HgIn2Se4 in I-4, +1.5% biaxial strain in the (001) plane / GGA-PBE / length of lattice vector a: 6.109 Å / lattice parameter c: 11.62 Å / D_calc: 5.715 g/cm3 / avg. NN distance rNN: 2.656 Å / min. In–1NN distance: 2.644 Å / d_max from In to its first coordination shell: 2.646 Å [expt.: unstrained HgIn2Se4 (defect chalcopyrite, I-4): density 6.3 g/cm³; unstrained HgIn2Se4 (tetragonal, I-4): a = 5.752 Å]
ordered Mg0.25Cd0.25Zn0.5O in #156 / GGA-PBE / length of lattice vector a: 3.363 Å / lattice parameter c: 10.96 Å / D_calc: 5.126 g/cm3 / avg. NN distance rNN: 2.017 Å
AlScLa2O6 in #148, (0001) plane strained biaxially by +1% / GGA-PBEsol / length of lattice vector a: 5.612 Å / lattice parameter c: 13.27 Å / D_calc: 6.136 g/cm3 / avg. NN distance rNN: 2.036 Å / min. La–1NN distance: 2.410 Å / d_max from La to its first coordination shell: 2.410 Å
V4CP2 in #189, uniaxial [11-20] strain of -1.5% / GGA-PBE / length of lattice vector a: 9.529 Å / lattice parameter c: 3.173 Å / D_calc: 5.597 g/cm3 / avg. NN distance rNN: 2.126 Å / min. C–1NN distance: 1.999 Å / d_max from C to its first coordination shell: 2.097 Å [expt.: unstrained V4CP2 (P-62m): a = 9.567, c = 3.166 Å (X-ray diffraction)]
Ba4SrV5O14 in P-3m1 / PBE+U / length of lattice vector a: 5.868 Å / lattice parameter c: 12.01 Å
ZrPbSi2O8 in Pmmm / GGA-PBE / length of lattice vector a: 3.012 Å / b: 6.586 Å / lattice parameter c: 6.733 Å / D_calc: 6.000 g/cm3 / avg. NN distance rNN: 1.913 Å / min. Pb–1NN distance: 2.060 Å
Cd5S2SeTe2 in R3m / GGA-PBEsol / length of lattice vector a: 4.344 Å / lattice parameter c: 53.34 Å / D_calc: 5.488 g/cm3 / avg. NN distance rNN: 2.624 Å / min. Cd–1NN distance: 2.530 Å / d_max from Cd to its first coordination shell: 2.810 Å
Cr2SnO4 in #40 / PBE+U / length of lattice vector a: 8.419 Å / b: 10.71 Å / lattice parameter c: 5.211 Å
alpha-molybdenum(IV) telluride, (0001) plane strained biaxially by +1% / rev-vdW-DF2 / length of lattice vector a: 3.570 Å / lattice parameter c: 13.99 Å / D_calc: 7.555 g/cm3 / avg. NN distance rNN: 2.738 Å / min. Mo–1NN distance: 2.738 Å / d_max from Mo to its first coordination shell: 2.738 Å [expt.: unstrained MoTe2 (2H, P63/mmc): a = 3.518, c = 13.974 Å (literature diffraction data); unstrained MoTe2 (P63/mmc): density 7.7 g/cm³]
Sn3HfSe8 in #164, (0001) plane strained biaxially by -2.4% / PBE+D3(BJ) / length of lattice vector a: 7.454 Å / lattice parameter c: 6.167 Å / D_calc: 6.527 g/cm3 / avg. NN distance rNN: 2.680 Å / min. Sn–1NN distance: 2.689 Å / d_max from Sn to its first coordination shell: 2.722 Å
karrooite (MgTi2O5) in Cmcm, at 6 GPa / GGA-PBEsol / length of lattice vector a: 3.695 Å / b: 9.599 Å / lattice parameter c: 9.845 Å / D_calc: 3.805 g/cm3 / avg. NN distance rNN: 1.869 Å / min. O–1NN distance: 1.792 Å [expt.: MgTi2O5 (Cmcm): a = 3.745, b = 9.749, c = 9.991 Å (powder XRD, on the paper's own axes); MgTi2O5 (Cmcm) at ambient pressure: density 3.66 g/cm³]
B3N2P in Amm2 / r2SCAN+D3(BJ) / length of lattice vector a: 6.809 Å / b: 2.736 Å / lattice parameter c: 14.49 Å / D_calc: 2.249 g/cm3 / avg. NN distance rNN: 1.561 Å